1. S₈Ti₃Zr (space group R3̄m): LDA calculated band gap 0.00 eV
2. SrFI (space group P4/nmm): SCAN calculated band gap 5.06 eV
3. KMgRhCl6 (space group P312): HSE06 calculated band gap 3.58 eV
4. S₂Se₃Zn₅ (space group R3̄m): HSE06 calculated band gap 0.00 eV; vs measured: ZnS0.4Se0.6 (alloy, F-43m): band gap 2.83 eV (film, optical transmittance)
5. VW₂ (space group I4/mmm): HSE06 calculated band gap 0.00 eV
6. BaGa₂MgZn (space group I4̄m2): PBEsol+D3(BJ) calculated band gap 0.00 eV
7. Hg2Zn3SSe4 (space group R3m), +3.6% biaxial strain in the (11-20) plane: HSE06 calculated band gap 0.49 eV
8. Ti₂W (space group I4/mmm), -1.5% biaxial strain in the (001) plane: HISS calculated band gap 0.00 eV
9. O₄PtSr₂ (space group Cmmm): WC calculated band gap 0.86 eV
10. BaNiSn₃ (space group I4mm), on the lattice of SrNiSn3: r²SCAN calculated band gap 0.00 eV
11. AlIn₃P₄ (space group Cm): LDA calculated band gap 0.94 eV; vs measured: AlIn3P4 (alloy, P63mc): band gap 2.05 eV (nanostructure, 300 K, cathodoluminescence)
12. MgSe₃Te₂Zn₄ (space group Cm), -2% biaxial strain in the (001) plane: HSE12s calculated band gap 2.31 eV
13. NbRh3 (space group Pm-3m): AM05 calculated band gap 0.00 eV
14. Nb₄W (space group I4/m), +1.5% biaxial strain in the (001) plane, other dimensions held: r²SCAN calculated band gap 0.00 eV
15. Br₃Cl₃Cs₂Zr (space group P1): r²SCAN calculated band gap 3.34 eV
16. HRbS (space group P2₁/m), +0.75% biaxial strain in the (010) plane: r²SCAN calculated band gap 3.65 eV
17. InS₂Y (space group R3̄m): HSE06 calculated band gap 1.53 eV
18. PtS₃SeTi (space group P3m1), -1.6% biaxial strain in the (0001) plane: HISS+SOC calculated band gap 0.80 eV
19. IrSbZr (space group F4̄3m): LDA calculated band gap 1.41 eV; vs measured: optical gap 1.9 eV (diffuse reflectance)
20. GaIn₂P₃ (space group P3m1), -1.5% biaxial strain in the (0001) plane: DD-RSH-CAM calculated band gap 1.37 eV
21. Br₂CdCl₂Cs₂ (space group I4/mmm): SOGGA calculated band gap 2.85 eV
22. ScInAl2N4 (space group C2/m), +1.6% biaxial strain in the (100) plane, other dimensions held: GW (G₀W₀@r2SCAN) calculated band gap 3.25 eV
23. O₆SrTeZn₂ (space group R3̄): GW (G₀W₀@HSE06) calculated band gap 5.29 eV
24. InSr₂ (space group I4/mmm): HSE06 calculated band gap 0.00 eV
25. CuV₅ (space group Cmmm): HSE06 calculated band gap 0.00 eV
26. Al₃As₂Ga₂P₃ (space group Imm2), at 2 GPa: r²SCAN calculated band gap 1.74 eV
27. VIrCo (space group P63/mmc), +0.75% biaxial strain in the (0001) plane: GGA-PBEsol calculated band gap 0.00 eV
28. Ge₂NbSb₂Zr (space group P4mm), -1% biaxial strain in the (001) plane: r2SCAN+D3(BJ) calculated band gap 0.00 eV
29. BeCd₂Te₃ (space group P3m1), -2.4% biaxial strain in the (0001) plane: GW (G₀W₀@r2SCAN) calculated band gap 1.93 eV
30. MoO₃-II (space group P2₁/m): optB88-vdW calculated band gap 1.76 eV; vs measured: MoO3 (orthorhombic layered, Pnma): band gap 3.0 eV
31. wurtzite SeZn: WC calculated band gap 1.39 eV; vs measured: band gap 2.8 eV (wurtzite, 300 K, direct)
32. MoO₄Zn (space group P2₁/c), -1.5% biaxial strain in the (001) plane, other dimensions held: HISS calculated band gap 6.52 eV; vs measured: unstrained MoO4Zn (wolframite, P2/c): band gap 3.22 eV